Computed values

* AlMg<sub>2</sub>SbN<sub>4</sub> (space group Pc): HSE06 theoretical band gap 3.41 eV
* alpha-Sn<sub>4</sub>Ir: PBE magnetic moment 0.00 μB per atom
* PbThF6 (space group P-6): HSE06 magnetic moment 0.00 μB per atom
* Ti<sub>3</sub>K<sub>2</sub>O<sub>7</sub> (space group P2<sub>1</sub>/m): r²SCAN+rVV10 magnetic moment 0.00 μB per atom
* PI4Cl3 (space group P21/m): r²SCAN+D4 theoretical band gap 1.21 eV
* Rb2InAsCl6 (space group Fm-3m): r²SCAN+rVV10 magnetic moment 0.00 μB per atom
* Fe3Ge2 (space group R-3m): PBE magnetic moment 1.02 μB per atom; vs experimental value: Fe1.5Ge (alloy, Ni2In type, P63/mmc): saturation moment per atom 0.84 μB
* ZnLaNTe (space group Pna2<sub>1</sub>): an optimally tuned hybrid (PBE-based) tuned share of exact exchange at short range 32.2 %, spread of the Wannier function that it's tuned on 3.48 Å²
* AuHg<sub>2</sub>Te<sub>2</sub>I (space group C2): r²SCAN+rVV10 magnetic moment 0.00 μB per atom
* OsWTa<sub>4</sub>Te<sub>2</sub> (space group P4mm): r²SCAN+rVV10 density 14.30 g/cm³, energy above competing phases 271 meV/atom, cohesive energy 7.02 eV/atom, states at Fermi level 0.69 per eV per atom
* KNaCoO3 (space group Cmcm): r²SCAN+U largest atomic moment 2.13 μB, magnetisation 0.00 T, lead of parallel spins over the best other order -42 meV per magnetic atom
* Sn<sub>3</sub>ZnCa<sub>5</sub> (space group P6<sub>3</sub>/mcm): r2SCAN density 3.98 g/cm³, energy above competing phases 90 meV/atom, cohesive energy 3.02 eV/atom, states at Fermi level 0.73 per eV per atom
* FeSnSe2 (space group P4/nmm): PBE volume 26.3 Å³ per atom
* Mn4Fe5Co6Si5 (space group I-4): r2SCAN magnetic moment 1.10 μB per atom
* GdCa<sub>2</sub> (space group P-3m1): PBE largest atomic moment 7.35 μB, magnetisation 0.00 T, size of the spin polarisation at Fermi level 0.0 %, lead of parallel spins over the best other order -60 meV per magnetic atom
* ThBi<sub>2</sub>O<sub>4</sub>Cl<sub>2</sub> (space group I4/mmm): r2SCAN bulk modulus 64 GPa
* NiNa<sub>2</sub>Br<sub>4</sub> (space group Cmmm): r²SCAN+rVV10 magnetic moment 0.00 μB per atom
* Pd3Hg4Pb3 (space group Im-3m): r²SCAN+rVV10 bulk modulus 80 GPa
* CrSBr (space group Pmmn): r²SCAN+rVV10 (remark: the magnetic order is undecided) largest atomic moment 2.78 μB, magnetisation 0.52 T, lead of parallel spins over the best other order 0.0 meV per magnetic atom; vs experimental value: ordered moment 3.09 μB (for Cr, at 1.8 K, by neutron diffraction, on a powder), saturation moment per atom 0.9167 μB (orthorhombic layered van der Waals, single crystal, in a saturating field, magnetization)
* Hf<sub>2</sub>AlLiN<sub>4</sub> (space group I-4m2), without spin polarization: r2SCAN density 8.91 g/cm³, cohesive energy 6.14 eV/atom
* ZnLaRbTe<sub>3</sub> (space group Cmcm): r²SCAN+rVV10 magnetic moment 0.00 μB per atom
* NaGe<sub>2</sub>N<sub>3</sub> (space group Cc): r2SCAN volume 12.1 Å³ per atom
* Sr2CrMn2P3 (space group P3m1): r2SCAN formation energy -0.86 eV per atom
* CrCoBe<sub>2</sub>O<sub>4</sub> (space group R-3m): r²SCAN+U largest atomic moment 2.37 μB, magnetisation 0.00 T, lead of parallel spins over the best other order -45 meV per magnetic atom
* Lu<sub>2</sub>O<sub>2</sub>CN<sub>2</sub> (space group P-3m1): r2SCAN density 7.59 g/cm³, energy above competing phases -45 meV/atom
* CaCs<sub>2</sub>Ge<sub>4</sub> (space group R3): HSE06 formation energy -0.25 eV per atom
* LaBiMn2O6 (space group R32), double counting: following, kelvin: 600: PBEsol+DMFT at 600 K, paramagnetic paramagnet's gap by DMFT 0.0 eV, paramagnet's largest lasting local moment along one axis by DMFT 3.9 μB, largest instantaneous local moment along one axis by DMFT 3.99 μB
* Al<sub>3</sub>Zr<sub>2</sub>C<sub>4</sub> (space group P6<sub>3</sub>/mmc): PBE theoretical band gap 0.00 eV
* P<sub>2</sub>HI<sub>5</sub>O<sub>2</sub> (space group P1): r²SCAN+D4 density 3.40 g/cm³
* CuNiBaP<sub>2</sub> (space group I-4m2): r2SCAN magnetic moment 0.00 μB per atom
* AlAg<sub>4</sub>Ca<sub>4</sub> (space group I4/mmm): r2SCAN magnetic moment 0.00 μB per atom
* WLaN<sub>3</sub> (space group Cmcm): r2SCAN volume 16.9 Å³ per atom